DFT (PBEsol) run on In2O3 (Pbcn), +1.5% uniaxial strain along [010], other dimensions held finished: theoretical Eg^dir = 0.808 eV [measured: In2O3 (Ia-3): optical gap = 3.75 eV (direct, undoped)]
GW (G0W0@PBEsol) run on Sr2CaPbTe4 (P2/m, No. 10) finished: theoretical Eg^dir = 2.837 eV
hybrid DFT (HSE06) run on Al3NP2 (P6_3mc, No. 186), at 7.5 GPa finished: theoretical Eg^dir = 0.959 eV
hybrid DFT (HSE06) run on OsAsSb (Pmn2_1, No. 31) finished: theoretical Eg^dir = 1.532 eV
GW (G0W0@r2SCAN) run on AlNbO4 (P2_12_12, No. 18) finished: theoretical Eg^dir = 4.189 eV
DD-r2SCANH run on 4H-SnS2 (P63mc), +3.38% shear strain between [1-100] and [0001] finished: theoretical Eg^dir = 2.609 eV [measured: unstrained SnS2 (CdI2 type (C6), P-3m1): smallest direct gap = 2.88 eV (direct transition, optical absorption)]
PBE0-1/3 run on Sb2S2Se (R-3m, No. 166), -2.25% biaxial strain in the (0001) plane, other dimensions held finished: theoretical Eg^dir = 1.778 eV [measured: Sb2S2Se (alloy, Pnma): band gap = 1.42 eV (film, optical transmission)]
DFT (r2SCAN) run on Ag2CdGeTe2Se2 (C2), -1.5% biaxial strain in the (100) plane finished: theoretical Eg^dir = 0.275 eV
hybrid DFT (HSE06) run on Pb4STe3 (C2/m, No. 12), +0.75% uniaxial strain along [010] finished: theoretical Eg^dir = 1.137 eV
DD-RSH-CAM run on SnZn4Se5 (Imm2, No. 44), +1% biaxial strain in the (001) plane finished: theoretical Eg^dir = 1.894 eV
HISS+SOC run on K2PbSTe (P2_1/m, No. 11), +2.4% shear strain between [100] and [010] finished: theoretical Eg^dir = 1.770 eV
rVV10 run on Sr2SnI6 (C2/m), +3% biaxial strain in the (001) plane, other dimensions held finished: theoretical Eg^dir = 2.371 eV
DSH run on ScNbO4 (C2/m, No. 12), +2.4% biaxial strain in the (001) plane finished: theoretical Eg^dir = 6.681 eV [measured: unstrained ScNbO4 (monoclinic wolframite-type, P2/c): band gap = 4.8 eV (powder, UV-vis diffuse reflectance)]
DFT (r2SCAN) run on CaSn2Se3 (P-3m1, No. 164) finished: theoretical Eg^dir = 0.545 eV
DD-r2SCANH run on zinc-blende GaN (F-43m), +2.4% shear strain between [110] and [001] finished: theoretical Eg^dir = 3.243 eV [measured: unstrained GaN (zincblende, F-43m): band gap = 3.27 eV (direct)]
hybrid DFT (HSE06) run on B2NP (I-42d, No. 122), at 1.5 GPa finished: theoretical Eg^dir = 3.438 eV
DD-r2SCANH run on K2CuIrH6 (P-3m1, No. 164), +0.5% biaxial strain in the (0001) plane finished: theoretical Eg^dir = 4.527 eV
hybrid DFT (HSE06) run on CaCdPH (P63mc) finished: theoretical Eg^dir = 2.322 eV
hybrid DFT (HSE06) run on tetragonal scheelite BiVO4 finished: theoretical Eg^dir = 3.494 eV
hybrid DFT (HSE06) run on InGaAlSb3 (P3m1, No. 156) finished: theoretical Eg^dir = 0.538 eV
DFT (r2SCAN) run on monoclinic Ba2BiTaO6, +3% biaxial strain in the (100) plane, other dimensions held finished: theoretical Eg^dir = 2.893 eV [measured: Ba2BiTaO6 (R-3): band gap = 3.2 eV (film, 40 nm, optical absorption)]
M05 run on SrIn2O4 (Pnma), -1% biaxial strain in the (010) plane finished: theoretical Eg^dir = 4.548 eV [measured: unstrained SrIn2O4 (orthorhombic, Pnma): band gap = 3.67 eV (powder, diffuse reflectance)]
hybrid DFT (HSE06) run on Ti4Ni4In2SbP (I-4) finished: theoretical Eg^dir = 0.607 eV
DD-RSH-CAM run on Sr2SSe (P4/mmm, No. 123) finished: theoretical Eg^dir = 3.834 eV